Computed values

LaPd2Cd [R-3m]
functional: r²SCAN
density ρ: 8.715 g/cm^3
average nearest-neighbor distance ⟨d_NN⟩: 2.822 angstrom
lattice parameter along the a axis: 4.645 angstrom
c: 14.20 angstrom
mean Cd-site bond distance (CN = 6): 2.758 angstrom

BaCa8AsP5 [P1]
functional: r²SCAN
static relative permittivity: 15.2

BaNi₂P₂ [No. 139], under biaxial strain of +3.6% in the (001) plane, other dimensions fixed
functional: vdW-DF3-opt1
DOS within ~0.2 eV of E_F: 0.719 states/eV per atom
strain-induced change in total energy: 24.37 meV/atom
⟨σ_∥⟩ (tension positive): 5.804 GPa

CsNaZn₂P₂ [No. 99]
functional: PET-OMat-S (machine-learned potential)
average volume per atom: 25.1 Å³ per atom

Al₄GeHfO₁₀ [No. 38], at 5 gigapascals
functional: r²SCAN
lowest zone-centre optic mode frequency (negative when imaginary): 127.3 cm^-1

MnCo₃ [No. 221]
functional: r2SCAN+rVV10
average volume per atom: 11.6 Å³ per atom

Mo₂Co₃Ag [No. 187]
functional: r2SCAN-L
magnetic moment per atom: 0.51 μ_B/atom

Mg3Cd3Se5Te [P3m1], -0.8% uniaxial strain along [0001]
functional: HSE
remark: without LO-TO splitting
ω_max(Γ): 312 cm^-1

BeZnTe₂ [No. 115], uniaxial strain ε = +0.75% along [001]
functional: GGA-PBEsol
lowest zone-centre optic mode frequency (negative when imaginary): 71.71 cm^-1
average high-frequency dielectric constant: 8.318
directionally averaged long-wavelength refractive index: 2.884

Mg₃Zn₂O₅ [No. 139], sheared by +1.8% between the [001] and [100] axes
functional: PET-MAD-S 1.6+D3(BJ) (machine-learned potential)
strain-induced change in total energy: 1.166 meV/atom
stress in shear: 2.205 GPa

Sn2Cd2SSe3 [R3m]
functional: GGA-PBEsol
ΔE_f: -0.47 eV atom⁻¹

CrMo₂Fe₆Si₃ [No. 71]
functional: MACE-MPA-0 (machine-learned potential)
bulk modulus: 255 GPa

TiTa₂W₃N₆ [No. 156]
functional: GGA-PBEsol
DOS within ~0.4 eV of E_F: 0.371 states/eV per atom
Hill-averaged shear modulus G_H: 206.2 GPa
isotropic Young's modulus in the Voigt–Reuss–Hill (VRH) scheme: 520.7 GPa
elastic modulus C11: 653.8 GPa
elastic modulus C12: 177.7 GPa
elastic modulus C13: 223.2 GPa

double perovskite Ba₂FeWO₆ [No. 225]
functional: GGA-PBEsol
DOS within ~0.2 eV of E_F: 0.228 states/eV per atom
spin polarisation of the electronic states near the Fermi level: -100 %
highest spin moment of any atom: 3.583 Bohr magnetons
observed: Ba2FeWO6 (I4/m): ordered moment = 3.49 μB (for Fe, 10 K, neutron powder diffraction)

MgGeAs2 [Pna21]
functional: r2SCAN-L
average volume per atom: 24.7 Å³ per atom

Ba₂Sb [No. 225]
functional: r²SCAN
DOS within ~0.2 eV of E_F: 0.677 states/eV per atom
average Fermi velocity: 3.845 10⁵ m/s
Hill-averaged shear modulus G_H: 10.22 GPa
isotropic Young's modulus in the Voigt–Reuss–Hill (VRH) scheme: 27.11 GPa
elastic modulus C11: 48.04 GPa
elastic modulus C12: 15.12 GPa

Nb4Rh4Sn3Sb [P-43m], -1% biaxial strain in the (111) plane
functional: HSE
average volume per atom: 19.1 Å³ per atom

Al₂Ga₂P₂NSb [No. 25]
functional: HSE
ΔE_f: -0.39 eV atom⁻¹

In3Ga2AlSb6 [Pmm2]
functional: r²SCAN
ΔE_f: -0.22 eV atom⁻¹

Ga₂Al₂N₃As [No. 156], at 20 gigapascals
functional: GGA-PBEsol
lowest zone-centre optic mode frequency (negative when imaginary): -52.80 cm^-1

BaSr₃Ca₂O₆ [No. 12]
functional: GGA-PBEsol
Debye temperature from elastic wave velocities: 444.4 K

CsLiSnBr₄Cl₂ [No. 5]
functional: r²SCAN
lattice parameter along the a axis: 6.747 angstrom
cell length b: 11.89 angstrom
c: 8.083 angstrom
density ρ: 3.329 g/cm^3
average nearest-neighbor distance ⟨d_NN⟩: 2.651 angstrom
∠(a, c) of the conventional cell: 92.68 °

BaCdAu₂Zn [No. 22]
functional: GGA-PBEsol
remark: doubtful: it relaxed to a cell whose proportions differ from the given one's by over 8%; without LO-TO splitting
ω_max(Γ): 134 cm^-1

CaMgSe₂ [No. 115]
functional: PBEsol+D3(BJ)
E_mix (ref. MgSe and CaSe, both F-43m): 28.98 meV/atom